Calculated properties

At the PBEsol level, BaZn2Si (R-3m) shows an elastic stiffness constant C13 of 28.88 GPa, an elastic stiffness constant C33 of 65.84 GPa, an elastic stiffness constant C44 of 25.34 GPa, a Drude plasma energy ħω_p averaged over directions of 4.790 eV, a Drude ħω_p (ab-plane component) of 5.013 eV and a free-carrier plasma energy in the c direction of 4.310 eV. According to HISS, intermetallic AuNi2Zn (I-4m2) (on the lattice of AuCu2Zn) has a magnetization M of 0.44 μ_B/atom. At the PBEsol level, Al3Ga3P4As2 (P3m1) shows an aggregate shear-wave velocity VS of 3.542 km s⁻¹ and an elastic Debye temperature θD of 424.0 K. At the PET-OMAD-S (machine-learned potential) level, Cd4Hg2STe5 (P3m1) (+1% biaxial strain in the (0001) plane) shows a wavenumber of the lowest-lying optical phonon at the Brillouin zone centre (negative if imaginary) of 14.55 cm^-1. At the r2SCANh level, ordered In0.75Ga0.25P0.75As0.25 (Amm2) shows a calculated band gap of 1.33 eV. At the HISS level, ordered TaAs0.5P0.5 (Pmc2_1) (on the lattice of Mo2AsP) shows a calculated band gap of 0.00 eV. At the HSE06 level, stannic sulfide (I4/mmm) shows a calculated band gap of 0.00 eV. In the lab, SnS2 (P-3m1) shows a band gap of 2.28 eV (single crystal, 300 K, indirect, XPS and IPES). At the PBEsol level, ordered TaSi1.5Ge0.5C2 (I-4m2) (-4.5% biaxial strain in the (110) plane) (remark: doubtful) shows a strain-induced change in total energy of 39.47 meV atom⁻¹. At the BLYP level, Ba3MgO (Pm-3m) shows an average volume per atom of 36.6 Å3/atom. At the LDA level, ordered Cd0.5Zn0.5S0.75Se0.25 (Cmm2) shows an average volume per atom of 22.1 Å3/atom. According to PBEsol, ordered GeS0.5Se0.5 (I-42d) has a formation energy per atom of 0.04 eV/atom. According to HSE06, In4GaP4Bi (Imm2) has an average volume per atom of 26.7 Å3/atom. At the r2SCAN level, Ga2AlP2As (I-4m2) (at 3 GPa) shows a calculated band gap of 1.70 eV. At the DSH level, ordered Mg0.25Zn0.75S (Pm) shows a calculated band gap of 4.34 eV. In the lab, Mg0.25Zn0.75S (alloy, P63mc) shows a band gap of 3.95 eV (film, 300 K, optical transmission). At the r2SCAN level, Mo3Ge2Si4 (C222) shows a density of 7.256 g/cc, an average nearest-neighbour interatomic distance of 2.560 Å, a cell length a of 4.665 Å, a unit cell dimension b of 8.054 Å, a unit-cell parameter c of 6.645 Å and a mean Mo-site bond distance (CN = 10) of 2.652 Å. At the r2SCAN level, hafnium titanium platinum phosphide (HfTi2Pt4P4) (I-42m) shows a density of 9.819 g/cc, an average nearest-neighbour interatomic distance of 2.489 Å, a cell length a of 5.895 Å, a unit-cell parameter c of 11.47 Å and a P-site bond distance averaged over the first neighbor shell of 2.657 Å. At the PET-OMAD-S (machine-learned potential) level, MoSTe (F-43m) (remark: without LO-TO splitting) shows a maximum zone-center phonon frequency (no LO-TO splitting) of 425 cm^-1. At the rVV10 level, SrCdAsI (R-3m) (remark: without LO-TO splitting) shows a maximum zone-center phonon frequency (no LO-TO splitting) of 169 cm^-1. At the r2SCAN level, TiSTe (P-6m2) (at 6 GPa) shows a density of states within about 0.2 eV of the Fermi energy of 0.692 states/eV per atom, a spin polarisation in the vicinity of the Fermi level of 30.97 % and a maximum local spin moment of 0.194 Bohr magnetons. At the rVV10 level, InGaS3 (Cmc21) (-2% uniaxial strain along [100]) shows an average volume per atom of 23.0 Å3/atom. According to LDA, intermetallic TiRh7 (Fm-3m) (+2% biaxial strain in the (001) plane) has a calculated band gap of 0.00 eV. According to MACE-MPA-0+D3(BJ) (machine-learned potential), zinc bismuth iodide (ZnBiI) (Cmcm) (-1.6% uniaxial strain along [001]) (remark: without LO-TO splitting) has a maximum zone-center phonon frequency (no LO-TO splitting) of 169 cm^-1. According to PET-OMat-S+D3(BJ) (machine-learned potential), GaAl2BP4 (Pm) has an average volume per atom of 17.7 Å3/atom. At the r2SCAN level, BaLaAg2Sn2 (P-3m1) (remark: doubtful: the average over energy may be far from the value at the Fermi level itself, and can even change the other way) shows a density of states within about 0.2 eV of the Fermi energy of 0.446 states/eV per atom.